compound, space group, method, volume [Å³/atom], expt.
Al₂As₅BGa₂, "R3m, no. 160", r2SCAN+rVV10, 20.9, -
CdCuGaS₃, "Cm, no. 8", r2SCAN+D4, 20.4, -
Br₃CdH₃Se, "P1, no. 1", rev-vdW-DF2, 23.4, -
LuMn₂Ru₂ScSi₄, "C222, no. 21", PET-OMat-S (machine-learned potential), 15.7, -
F₃GeK, "P2₁/m, no. 11", DFT-HSE06, 19.7, -
OSr, "P6₃/mmc, no. 194", rigid-ion Morse (force field), 21.0, OSr (Fm-3m): volume 14.99 Å³/atom (diffraction)
BiHfMg, "P4/nmm, no. 129", r2SCAN+SOC, 23.8, -
HfZr5GaBi2, Amm2, DFT-PBEsol, 22.0, -
B₂S₆SnSr, "P1̄, no. 2", SevenNet-l3i5+D3(BJ) (machine-learned potential), 22.2, -
Ca₃N₂, "P3̄m1, no. 164", DFT-HSE06, 17.2, -
F₃H₅Lu₈O₈, "R3m, no. 160", r2SCAN+rVV10, 11.9, -
Cu₃NiV₄, "Fmm2, no. 42", DFT-PBEsol, 11.9, -
Ag₂AuLa₆, "P3̄m1, no. 164", PET-OMAD-S (machine-learned potential), 28.6, -
CrMo₃N₆Ta₂, "C2/m, no. 12", PET-OMat-S (machine-learned potential), 10.1, -
CoIr3Pt4Si4, I-42m, SOGGA11, 14.6, -
AsB₂P, "Pmc2₁, no. 26", MS1, 12.7, -